| Crystal | Symmetry | System | lab value | Method | Remark | Result |
|---|---|---|---|---|---|---|
| chalcopyrite GaLiSe2 | - | Ag substitutional on Li, 1 of 8 replaced | undoped GaLiSe2 (I-42d): band gap = 3.4 eV (powder, optical band gap) | HSE06@PBE | - | calculated largest eigenvalue gap in the neighborhood of the Fermi level 2.805 eV; calculated ε(lowest unoccupied) − ε(highest occupied) 2.805 eV |
| M'-TaYO4 | P2/c | - | band gap = 5.1 eV (powder, absorption edge and luminescence excitation) | HSE06 hybrid DFT | - | calculated largest eigenvalue gap in the neighborhood of the Fermi level 5.652 eV; calculated ε(lowest unoccupied) − ε(highest occupied) 5.652 eV |
| 4H-SiC | - | neutral Si-on-C antisite defect (site 2 of 2), cell size N_atoms = 32 | undoped SiC (4H, P63mc): band gap = 3.26 eV (300 K) | DFT-LDA | - | calculated largest eigenvalue gap in the neighborhood of the Fermi level 0.490 eV; calculated ε(lowest unoccupied) − ε(highest occupied) 0.490 eV |
| ordered Hf0.5Zr0.5O2 | Pc | N substitutional on O (site 2 of 4), 12.5% N-doped | - | mBJ | doubtful | calculated largest eigenvalue gap in the neighborhood of the Fermi level 2.647 eV |
| GeSi5N8 | I-4 | S substituting for N (next to 1 Ge and 2 Si), 12.5% S | - | DFT (PBEsol) | - | calculated largest eigenvalue gap in the neighborhood of the Fermi level 0.861 eV; calculated ε(lowest unoccupied) − ε(highest occupied) 0.000 eV |
| TaAlO4 | P2/c | - | - | PBE0@PBE | - | calculated largest eigenvalue gap in the neighborhood of the Fermi level 6.230 eV; calculated ε(lowest unoccupied) − ε(highest occupied) 6.230 eV |
| AlScInYO6 | R3 | Zn substitutional on Al, 1 of 4 replaced | - | r2SCAN meta-GGA | - | calculated largest eigenvalue gap in the neighborhood of the Fermi level 3.677 eV; calculated ε(lowest unoccupied) − ε(highest occupied) 0.000 eV |
| Sn2GeSiO8 | Cmm2 | Bi substitutional on Sn (site 1 of 2), 1 of 8 replaced | - | HSE06 hybrid DFT | doubtful | calculated largest eigenvalue gap in the neighborhood of the Fermi level 0.917 eV; net magnetic moment of the simulation cell (spin only) 1 μB |
| ordered Hf0.5Ti0.5O2 | P2_1/m | P substitutional on O (next to 1 Ti), 1 of 32 replaced | Hf0.5Ti0.5O2 (orthorhombic, Pbcn): optical gap = 3.42 eV (nanostructure, nanocrystalline sputtered film, allowed indirect transition, optical transmission) | revPBE | - | calculated largest eigenvalue gap in the neighborhood of the Fermi level 1.383 eV; calculated ε(lowest unoccupied) − ε(highest occupied) 0.000 eV |
| MoWS3Te | P3m1 | neutral Te-on-S antisite defect (site 1 of 3), cell size N_atoms = 24 | - | HSE06@PBE | - | calculated largest eigenvalue gap in the neighborhood of the Fermi level 0.902 eV; calculated ε(lowest unoccupied) − ε(highest occupied) 0.902 eV |
| MoW3S2Se6 | P3m1 | neutral vacant Se site (site 6 of 6), cell size N_atoms = 36 | - | HSE06@PBE | - | calculated largest eigenvalue gap in the neighborhood of the Fermi level 0.871 eV; calculated ε(lowest unoccupied) − ε(highest occupied) 0.871 eV |
| MoWSSe3 | P3m1 | As substitutional on Se (site 2 of 3), 1 of 12 replaced | - | GFN1-xTB (tight binding) | - | calculated largest eigenvalue gap in the neighborhood of the Fermi level 0.405 eV; calculated ε(lowest unoccupied) − ε(highest occupied) 0.000 eV |
| Zn2Cd3MgO6 | P3m1 | neutral vacant O site (site 4 of 6), cell size N_atoms = 36 | - | HSEsol | - | calculated largest eigenvalue gap in the neighborhood of the Fermi level 0.596 eV; calculated ε(lowest unoccupied) − ε(highest occupied) 0.596 eV |
| ordered In0.5Al0.5Sb | R3m | As substitutional on Sb (next to 3 Al and 1 In), 1 of 14 replaced | - | HSE06@PBE | - | calculated largest eigenvalue gap in the neighborhood of the Fermi level 0.811 eV; calculated ε(lowest unoccupied) − ε(highest occupied) 0.811 eV |
| hexagonal LaCl3 | - | - | band gap = 7.0 eV | HSE06 hybrid DFT | - | calculated largest eigenvalue gap in the neighborhood of the Fermi level 5.697 eV; calculated ε(lowest unoccupied) − ε(highest occupied) 5.697 eV |
| Ga5InN6 | P3m1 | neutral vacant N site (site 5 of 6), cell size N_atoms = 36 | - | DFT (PBEsol) | - | calculated largest eigenvalue gap in the neighborhood of the Fermi level 0.783 eV; calculated ε(lowest unoccupied) − ε(highest occupied) 0.000 eV |
| Al2GaInSc8N12 | P-1 | neutral vacant N site (site 6 of 6), cell size N_atoms = 24 | - | r2SCAN meta-GGA | - | calculated largest eigenvalue gap in the neighborhood of the Fermi level 0.648 eV; calculated ε(lowest unoccupied) − ε(highest occupied) 0.000 eV |
| alpha-quartz GeO2 | P3_221 | Al substitutional on Ge, 16.7% Al-doped | undoped GeO2 (hexagonal, quartz type, P3121): band gap = 6.6 eV | DFT (PBEsol) | - | calculated largest eigenvalue gap in the neighborhood of the Fermi level 3.082 eV; calculated ε(lowest unoccupied) − ε(highest occupied) 0.018 eV |
| NiZnRb2Cl6 | P-3 | - | - | SCAN | - | calculated largest eigenvalue gap in the neighborhood of the Fermi level 2.699 eV; calculated ε(lowest unoccupied) − ε(highest occupied) 2.699 eV |
| ordered ZnS0.5Se0.5 | R3m | neutral vacant Zn site (next to 3 S and 1 Se), cell size N_atoms = 28 | - | PBE+D3 | - | calculated largest eigenvalue gap in the neighborhood of the Fermi level 2.099 eV; calculated ε(lowest unoccupied) − ε(highest occupied) 0.000 eV |
| CdTe | - | Ga substitutional on Cd, 1 of 16 replaced | undoped CdTe (F-43m): band gap = 1.44 eV (298 K) | DFT-LDA | doubtful | calculated largest eigenvalue gap in the neighborhood of the Fermi level 0.371 eV |
| thortveitite (Sc2Si2O7) | C2/m | neutral Sc-on-Si antisite, 33-atom cell | - | HSE06 hybrid DFT | - | calculated largest eigenvalue gap in the neighborhood of the Fermi level 5.347 eV; calculated ε(lowest unoccupied) − ε(highest occupied) 0.959 eV; net magnetic moment of the simulation cell (spin only) 1 μB; largest atomic spin magnetic moment 0.450 μB |
| ordered W0.5Mo0.5S2 | P-6m2 | neutral native S interstitial, -3% biaxial strain in the (0001) plane, 24-atom supercell | undoped W0.5Mo0.5S2 (alloy, P63/mmc): band gap = 1.4 eV (photoluminescence at ambient conditions) | PBE0 | - | calculated largest eigenvalue gap in the neighborhood of the Fermi level 1.980 eV; calculated ε(lowest unoccupied) − ε(highest occupied) 1.980 eV |
| ordered Mg0.5Zn0.5O | P3m1 | neutral vacant Zn site (site 2 of 2), cell size N_atoms = 32 | Mg0.5Zn0.5O (alloy, P63mc): band gap = 4.5 eV (film) | revPBE+D3(BJ) | - | calculated largest eigenvalue gap in the neighborhood of the Fermi level 1.871 eV; calculated ε(lowest unoccupied) − ε(highest occupied) 0.000 eV |